Compound & Space group & Method & Bulk modulus [GPa] & experiment \\
\hline
Tl2WO4 (thallium tungstate) & C2, no. 5 & r2SCAN meta-GGA & 22 & - \\
Hf3SiO8 & P-43m, no. 215 & r2SCAN meta-GGA & 253 & - \\
HoGaO3 & Pnma & DFT (PBEsol) & 197 & - \\
Nb2CAs MAX phase & - & r2SCAN meta-GGA & 216 & bulk modulus 224 GPa (295 K, synchrotron X-ray diffraction in a diamond anvil cell to 41 GPa) \\
Hf8N5 & P-4m2, no. 115 & r2SCAN meta-GGA & 213 & - \\
In16CAs15 & I-43m, no. 217 & r2SCAN+rVV10 & 62 & - \\
Fe5Zn3 & R-3m, no. 166 & r2SCAN meta-GGA & 147 & - \\
Sr10MnRu4O20 & I4/m, no. 87 & r2SCAN meta-GGA & 138 & - \\
BiOsSb14Te24 & Cm & r2SCAN+rVV10 & 31 & - \\
PdZr7Ge8O32 & C2 & r2SCAN meta-GGA & 211 & - \\
ZrMoAl6 & P4/mmm, no. 123 & r2SCAN+rVV10 & 130 & - \\
La4SnO8 & C2/m, no. 12 & r2SCAN+U+rVV10 & 121 & - \\
C15 HfNi2 & Fd-3m, no. 227 & r2SCAN meta-GGA & 195 & - \\
La4CoSi5O18 & Pm & r2SCAN meta-GGA & 56 & - \\
CsTeSe3 & P2_1/c, no. 14 & r2SCAN meta-GGA & 14 & - \\
LiNiSb2 & P-3m1, no. 164 & r2SCAN meta-GGA & 49 & - \\
Zn3Ga2Se6 & P3m1, no. 156 & r2SCAN+rVV10 & 58 & - \\
VCoOs & P6_3/mmc, no. 194 & r2SCAN meta-GGA & 278 & - \\
NaLaAgSi3 & Fmmm, no. 69 & r2SCAN meta-GGA & 65 & - \\
RaSrTa4N8 & P-31m, no. 162 & r2SCAN meta-GGA & 88 & - \\
Dy3Ir3Ga8 & Immm, no. 71 & r2SCAN meta-GGA & 112 & - \\
Ni5GeO4(BO3)2 & Pmc2_1, no. 26 & r2SCAN+U & 185 & - \\
WGeAs & C2/m & DFT-LDA & 174 & - \\
Ga8Si7CO28 & P1 & r2SCAN meta-GGA & 130 & - \\